First-principles data

| Formula | Space group | Theory | Result | measured |
|---|---|---|---|---|
| tetragonal Zr$_2$Sb | I4/mmm | r2SCAN meta-GGA | volume 22.7 Å³ per atom | - |
| trigonal YGaTeO$_6$ | P$\bar{3}$1c | r2SCAN meta-GGA | density 5.76 g/cm³; energy above competing phases -17 meV/atom; cohesive energy 5.16 eV/atom | - |
| Cu2Sb-type Mn$_2$Sb | - | r2SCAN meta-GGA | volume 18.8 Å³ per atom | volume 18.17 Å³/atom (diffraction) |
| rhombohedral CuAsO$_3$ | R$\bar{3}$ | r2SCAN meta-GGA | volume 10.5 Å³ per atom | - |